According to WC, intermetallic Ag3Sn [P-6m2] (at 10 GPa) has a volume of 17.2 Å³ per atom. In experiments on Ag3Sn (Pmmn) at ambient pressure, the volume is 18.49 Å³/atom (diffraction).
At the GFN1-xTB (tight binding) level, GeC [R-3m] shows a volume of 12.9 Å³ per atom.
According to revPBE+D3(BJ), Mg2GeSiN4 [Pc] (remark: doubtful: it includes the strain energy of another functional's geometry) has a formation energy of -0.99 eV per atom.
At the MACE-MPA-0+D3(BJ) (machine-learned potential) level, GaIn7Te4Se4 [Pm] (+1% uniaxial strain along [100]) shows a volume of 32.1 Å³ per atom.